| formula | space group | theory | result | measured |
|---|---|---|---|---|
| zinc blende CdTe | - | DFT-PBEsol | cell volume per atom 34.2 Å³ per atom | volume = 34.01 Å³/atom (diffraction) |
| YAlScGaN₄ | #8 | DFT-PBEsol | static dielectric constant ε0 29.0 | - |
| BaSrRuSnO₆ | #82 | DFT-PBE | cell volume per atom 13.7 Å³ per atom | - |
| β-WP₂ | - | DFT-PBE | cell volume per atom 14.9 Å³ per atom | volume = 14.64 Å³/atom (diffraction) |